First-principles data

Crystal, Symmetry, Case, Functional, Remark, Result, observed
Na2HfCl4Br2, No. 87, -, PBEsol, -, volume 28.2 Å³/atom, -
SrBe2N2, I4/mcm, -, r2SCAN, without LO-TO splitting, highest zone-center phonon 1032 cm-1, -
HfTiCu, I4mm, -, r2SCAN, -, "density of states within about 0.2 eV of the Fermi level 0.513 states/eV per atom; mean Fermi velocity 3.380 10⁵ m/s; Drude plasma energy (mean over directions) 3.276 eV; Drude plasma energy (in the basal plane) 3.556 eV; Drude plasma energy (along c) 2.628 eV; resistivity times mean free path, ρλ (mean over directions) 18.74 10⁻¹⁶ Ω m²", -
MgCd3SSe3, No. 160, -1% biaxial strain in the (0001) plane, HSE06, without LO-TO splitting, highest zone-center phonon 311 cm-1, -
In2Ga2AlP5, R3m, -, LDA, -, formation energy -0.35 eV/atom, -
Al2SSe2, No. 9, "+2% biaxial strain in the (010) plane, other dimensions held", PBEsol, -, lowest optical phonon at the zone centre (negative if imaginary) 65.58 cm⁻¹; mean electronic relative permittivity 5.634; long-wavelength refractive index (mean over directions) 2.374, -
LaRhPoO6, No. 149, -, HSE06, -, calculated smallest direct gap 2.429 eV, -
In3GaP3Sb, No. 6, -, PET-MAD-S 1.6 (machine-learned potential), without LO-TO splitting, highest zone-center phonon 322 cm-1, -
Ga4N3As, No. 156, -, HSE06, -, calculated band gap 0.00 eV, -
BaTiAs2O8, P-3, -, HSE06, -, volume 14.7 Å³/atom, -
AuCuSc2Te4, I-42m, -, v2-sregTM, -, electron effective mass 0.46 m_e, -
In4NP3, R3m, "+3% biaxial strain in the (0001) plane, other dimensions held", r2SCAN, without LO-TO splitting, highest zone-center phonon 489 cm-1, -
Cr4Te3Se5, R3, -, r2SCAN, -, density 6.386 g/cm³; mean distance to the nearest neighbour 2.588 Å; lattice constant a 8.857 Å; lattice constant c 11.32 Å; mean distance from Se to its 4 nearest neighbours 2.662 Å; mean distance from Te to its 4 nearest neighbours 2.748 Å, -
KBa2O6At, No. 148, -, PBEsol, -, lowest optical phonon at the zone centre (negative if imaginary) 55.07 cm⁻¹; mean electronic relative permittivity 3.865; long-wavelength refractive index (mean over directions) 1.966; birefringence (extraordinary less ordinary index) 0.002, -
Te, P3121, at 1 GPa, HSE06, -, calculated smallest direct gap 0.696 eV, "Te (trigonal, P3121) at ambient pressure: band gap = 0.32 eV (quoted from earlier literature)"
corundum-type diindium trioxide, No. 167, +1.5% biaxial strain in the (11-20) plane, HLE16, -, mean electronic relative permittivity 3.986; long-wavelength refractive index (mean over directions) 1.996, "unstrained In2O3 (Ia-3): electronic permittivity = 4.5; unstrained In2O3 (cubic, Tl2O3 type, Ia-3): refractive index = 2.08 (at 589.3 nm)"